We ran DFT (LDA) on trigonal ordered MoS₀.₅Se₁.₅ [P3̄m1, #164] (P3̄m1 ordering, 20% unlike pairs) (remark: doubtful: it includes the strain energy of another functional's geometry) and found that its relative energy E_rel (reference: P3m1 ordering) is 1.004 meV per atom.
We ran DFT (LDA) on CLYC (Cs₂LiYCl₆) and found that its static k value is 8.8.
We ran AM05 on monoclinic ScAgCl₄ [P2/m, #10] and found that its calculated smallest direct gap is 1.751 eV.
When tetragonal RuFe₂Co [P4/mmm, #123] is calculated with DFT-PBE, the density of states within about 0.2 eV of the Fermi energy is 1.216 states/eV per atom, the near-EF spin polarization is -3.00 % and the maximum site-projected spin moment is 2.788 Bohr magnetons.
We ran r2SCAN+SOC on rhombohedral ordered CuCl₀.₅Br₀.₅ [R3̄m, #166] and found that its calculated smallest direct gap is 0.769 eV.
We ran DFT-PBEsol on monoclinic Fe₇Co₅Ni₂ [P2/m, #10] (+2% (001) biaxial strain, out-of-plane dimension fixed) (remark: doubtful) and found that its total energy per atom referenced to zero strain is 12.00 meV per atom.
When B2 LiMg [Pm3̄m, #221] is calculated with DFT (r2SCAN) (remark: without LO-TO splitting), the highest Γ-point phonon frequency is 334 cm^-1.
When cubic BaSnO₃ (at p = 4 GPa) is calculated with DFT-PBE, the volume is 14.2 Å³/atom. Experimentally, BaSnO3 (Pm-3m) at ambient pressure has a volume of 13.87 Å³/atom (diffraction).